Computed values

BiSb$_3$Te$_6$ (R$\bar{3}$m) by evGW0 from r2SCAN -> minimum direct band gap (evGW0) 0.58 eV; vs measured: BiSb3Te6 (alloy, R-3m): band gap = 0.17 eV (FTIR absorption edge)
rock-salt calcium telluride (Fm$\bar{3}$m) by evGW0 from r2SCAN -> minimum direct band gap (evGW0) 4.53 eV
pseudowollastonite-type strontium metasilicate by evGW0 from r2SCAN -> minimum direct band gap (evGW0) 8.25 eV
BeN$_4$Si$_2$Zn (I$\bar{4}$) by evGW0 from r2SCAN -> minimum direct band gap (evGW0) 5.85 eV
alumotantite (aluminum tantalate) by evGW0 from r2SCAN -> minimum direct band gap (evGW0) 5.95 eV
AlInS$_4$Zn (I$\bar{4}$) by evGW0 from r2SCAN -> minimum direct band gap (evGW0) 4.05 eV
rock-salt strontium polonide by evGW0 from r2SCAN -> minimum direct band gap (evGW0) 3.20 eV
CaS$_4$Y$_2$ (Pnma) by evGW0 from r2SCAN -> minimum direct band gap (evGW0) 3.55 eV
GeSb4S7 (P-3m1) by evGW0 from r2SCAN -> minimum direct band gap (evGW0) 0.68 eV
GeN$_2$OSi (Cm) by evGW0 from r2SCAN -> minimum direct band gap (evGW0) 6.42 eV
orthorhombic strontium zirconate (Pnma) by evGW0 from r2SCAN -> minimum direct band gap (evGW0) 6.23 eV
Al$_2$GaN$_3$ (Cm) by evGW0 from r2SCAN -> minimum direct band gap (evGW0) 5.42 eV; vs measured: Al2GaN3 (alloy, P63mc): band gap = 4.87 eV (film, optical transmittance and reflectance)
ilmenite-type magnesium metastannate by evGW0 from r2SCAN -> minimum direct band gap (evGW0) 5.80 eV
IO$_2$PbSb (I4mm) by evGW0 from r2SCAN -> minimum direct band gap (evGW0) 3.10 eV; vs measured: IO2PbSb (alloy, I4/mmm): band gap = 2.48 eV (UV/Vis diffuse reflectance)
β-Al2TiO5 (Cmcm) by evGW0 from r2SCAN -> minimum direct band gap (evGW0) 6.55 eV
BeCd$_3$Te$_4$ (P$\bar{4}$3m) by evGW0 from r2SCAN -> minimum direct band gap (evGW0) 2.40 eV
tetrasulfur dinitride (S$_4$N$_2$) (P4$_2$nm) by evGW0 from r2SCAN -> minimum direct band gap (evGW0) 3.41 eV
SeSi$_2$ (P2/c) by evGW0 from r2SCAN -> minimum direct band gap (evGW0) 2.21 eV
half-Heusler LiMgBi (F-43m) by evGW0 from r2SCAN -> minimum direct band gap (evGW0) 1.53 eV; vs measured: band gap = 0.4 eV (antifluorite type)
kesterite Ag$_2$SnTe$_4$Zn by evGW0 from r2SCAN -> minimum direct band gap (evGW0) 0.96 eV
CsHf2Sb3O12 (R-3c) by evGW0 from r2SCAN -> minimum direct band gap (evGW0) 6.20 eV
indium fluoride (InF$_3$) (R$\bar{3}$c) by evGW0 from r2SCAN -> minimum direct band gap (evGW0) 9.11 eV; vs measured: band gap = 8.2 eV
Al$_3$InP$_4$ (P$\bar{4}$3m) by evGW0 from r2SCAN -> minimum direct band gap (evGW0) 2.76 eV
AsInS$_4$ (I$\bar{4}$) by evGW0 from r2SCAN -> minimum direct band gap (evGW0) 3.89 eV